When CoNi₂GeAl₂ (P4mm) (uniaxial ε_[110] = +2.4%, ε_⊥ = 0) is calculated with PBE, the net magnetic moment is 0.1 μB per atom.
We ran SevenNet-l3i5 (machine-learned potential) on NiCoRu₂ (P2/m) and found that its shear modulus (Hill average) is 70.03 GPa, its Young's modulus (Hill average) is 190.5 GPa, its Poisson's ratio (Hill average) is 0.360, its longitudinal speed of sound in a polycrystal is 5.530 km/s, its transverse speed of sound in a polycrystal is 2.583 km/s and its elastic Debye temperature is 371.6 K.
When WNb6 (Fmmm) (on the lattice of WMo6) is calculated with PBEsol, the mean distance to the nearest neighbour is 2.698 Å and the mean distance from the Nb site to its 8 nearest neighbours is 2.718 Å.
When SnGeSi4O12 (C2) (-1.6% biaxial strain in the (001) plane) is calculated with RPBE, the calculated smallest direct gap is 3.951 eV.
When 1T'-TaTe2 (C2/m) (-1% biaxial strain in the (001) plane) is calculated with r²SCAN+D3(BJ), the volume is 26 Å³ per atom. Measurements on unstrained TaTe2 (C2/m) find a volume of 26.32 Å³/atom (diffraction).
When ordered SnS₁.₇₅Se₀.₂₅ (P3m1) (+1.2% (0001) biaxial strain) is calculated with LDA (remark: doubtful: it includes the strain energy of another functional's geometry), the energy relative to the unstrained cell is 8.089 meV/atom.
We ran HSE06@PBE on Y₂Tl₂S₃O (Pm) (-1% (001) biaxial strain) and found that its calculated smallest direct gap is 2.482 eV.
When VHfN₂ (Pmmm) (-2.25% (001) biaxial strain) is calculated with PBE, the density of states within about 0.4 eV of the Fermi level is 0.367 states/eV per atom, the largest spin moment on one atom is 1.651 μB, the energy relative to the unstrained cell is 22.18 meV/atom and the mean in-plane stress, positive in tension is -15.56 GPa.